[DFT-r2SCAN] Ta₆Ni₇Sn₇ (R3): bulk elastic modulus = 151 GPa
[DFT-r2SCAN] β-FeB: bulk elastic modulus = 237 GPa; vs experiment: bulk modulus = 248 GPa (powder, X-ray diffraction in a diamond anvil cell to 24 GPa)
[r2SCAN+rVV10] Cs₆GaBi₃ (P2₁/m): bulk elastic modulus = 13 GPa
[DFT-r2SCAN] MnCo3Ga4 (P4/mmm): bulk elastic modulus = 147 GPa
[DFT-r2SCAN] Mn4Zn5Ga (P4/m): bulk elastic modulus = 89 GPa
[DFT-r2SCAN] ZrB3 (P63/mmc): bulk elastic modulus = 195 GPa
[DFT-r2SCAN] MnCo₂Ru₂B (P6₃/mmc): bulk elastic modulus = 221 GPa
[DFT-r2SCAN] Ti6Mn6Co3Ga2Si (P-3m1): bulk elastic modulus = 118 GPa
[DFT-r2SCAN] Ba₂Fe₃CdAs₄ (P4/nmm): bulk elastic modulus = 57 GPa
[DFT-r2SCAN] Fe₃H (I4/mmm): bulk elastic modulus = 173 GPa
[DFT-r2SCAN] Ba3Nb3HO8 (C2/m): bulk elastic modulus = 153 GPa
[r2SCAN+U] Mn₂InF₅ (P2₁): bulk elastic modulus = 66 GPa
[DFT-r2SCAN] ZnGa₂S₄ (R3m): bulk elastic modulus = 45 GPa
[r2SCAN+D4] Bi₂Sb₂PoSe₂ (R3̄m): bulk elastic modulus = 34 GPa
[DFT-PBEsol] CaLaNiN₂ (I4mm): bulk elastic modulus = 102 GPa
[r2SCAN+U] Fe₃Sc₂GaO₉ (P3̄c1): bulk elastic modulus = 189 GPa
[DFT-r2SCAN] LaMn₂Ni₃ (Cmmm): bulk elastic modulus = 106 GPa
[DFT-r2SCAN] HfTiMn₃Si (P6₃mc): bulk elastic modulus = 108 GPa
[DFT-r2SCAN] C15 PuFe₂: bulk elastic modulus = 102 GPa
[DFT-PBEsol] Ni₂Pd₂H (P4/mmm): bulk elastic modulus = 203 GPa
[DFT-PBEsol] CrTi₂N₃ (Immm): bulk elastic modulus = 293 GPa
[r2SCAN+rVV10] AgGa4SnSb3 (P-43m): bulk elastic modulus = 57 GPa
[r2SCAN+U] Ni2CrGeO6 (P1): bulk elastic modulus = 207 GPa
[DFT-r2SCAN] Y₂Mn₄GaGe₃ (Amm2): bulk elastic modulus = 85 GPa